Calculated properties

Measurements on unstrained BN (cubic (β), F-43m) find a density of 3.48 g/cm³. Measurements on unstrained BN (zincblende, F-43m) find a = 3.616 Å (X-ray powder diffraction). With PBEsol, we obtain for c-BN (+1% biaxial strain in the (111) plane) a lattice constant a of 3.629 Å, a ρ_calc of 3.448 g/cm³, a mean nearest-neighbor separation of 1.561 Å, a minimum first-shell distance around B of 1.561 Å, a maximum first-shell B–neighbour separation r_max of 1.575 Å and an ε⊥ (normal to the (111) plane) of -0.157 %. Calculations on rhombohedral LaAg [R-3m] with r²SCAN yield a density of states within about 0.4 eV of the Fermi energy of 0.966 states/eV per atom. With GFN1-xTB (tight binding), we obtain for cubic BP [Fm-3m] a density of states within about 0.2 eV of the Fermi energy of 0.385 states/eV per atom, an average vF of 11.15 10⁵ m/s and an E − EZB of 957.6 meV atom⁻¹. Experiment gives KCl (Fm-3m) a volume of 30.94 Å³/atom (diffraction). With PBEsol, we obtain for KCl a mean atomic volume of 30.5 Å³ per atom. Calculations on trigonal Nb2CN [P3m1] with PBEsol yield a mean atomic volume of 13.4 Å³ per atom. In the lab, BAs (zincblende, F-43m) shows a thermal conductivity of 1000 W/(m K) (single crystal, grown by chemical vapor transport). Calculations on cubic BAs (at 3 GPa) with PBEsol yield an average κL at 300 K of 1206 W/m-K and an average κL at 300 K (isotopically pure) of 1379 W/m-K. Calculations on tetragonal SnSi7 [P-4m2] with GFN1-xTB (tight binding) (remark: doubtful: the gap is so narrow that the bands may be crossed or inverted) yield a calculated energy band gap of 0.13 eV. In the lab, TiC (Fm-3m) shows a formation enthalpy of -184.1 kJ/mol (NaCl type, 298 K). With PBEsol, we obtain for rock-salt TiC [Fm-3m] a formation energy per atom of -0.93 eV atom⁻¹.